DFT results

| Formula | Space group | Case | Method | Volume [Å³ per atom] | observed |
|---|---|---|---|---|---|
| Sb2SSeTe | R3m | - | r²SCAN+D4 | 28.1 | - |
| PtCu6 | R-3m | (0001)-plane biaxial strain: -1% | GFN1-xTB (tight binding) | 14.4 | - |
| HfSe2 | Fm-3m | - | DFT-LDA | 22.1 | - |
| Co6ZrSiGe5 | P6mm | - | GGA-PBEsol | 12.7 | - |
| NdS | Fm-3m | -1.2% uniaxial strain along [001] | CHGNet 0.3.0 (machine-learned potential) | 23.6 | unstrained NdS (Fm-3m): volume = 22.92 Å³/atom (diffraction) |
| Ba2SrWO6 | R-3 | -0.5% uniaxial strain along [0001] | MACE-MPA-0 (machine-learned potential) | 16.5 | - |
| Co3NiSi8 | Pmmm | - | GFN1-xTB (tight binding) | 13.9 | - |
| TaWSe8 | P422 | - | DFT-LDA | 21.3 | - |
| AlTaO4 | I-4m2 | - | MACE-MPA-0 (machine-learned potential) | 11.8 | AlTaO4 (C2/m): volume = 11.73 Å³/atom (diffraction) |
| h-ScN | - | - | GGA-PBE | 13.5 | ScN (Fm-3m): volume = 10.94 Å³/atom (diffraction) |
| BiTe3 | R3m | - | PET-OMat-S (machine-learned potential) | 33.2 | - |
| ordered PbHf0.5Ti0.5O3 | Amm2 | - | GGA-PBEsol | 13.2 | - |
| ordered Hf0.25Zr0.75O2 | P-42m | - | DFT-LDA | 10.7 | - |
| antiferroelectric orthorhombic PbHfO3 | - | ε_[010] = -0.5%, uniaxial | CHGNet 0.3.0 (machine-learned potential) | 14.3 | unstrained PbHfO3 (Pbam): volume = 13.97 Å³/atom (diffraction) |
| RbGaCrO4 | Imm2 | - | PBE+U | 18.1 | - |
| Al6N5P | P3m1 | (0001)-plane biaxial strain: +2% | r²SCAN | 12.0 | - |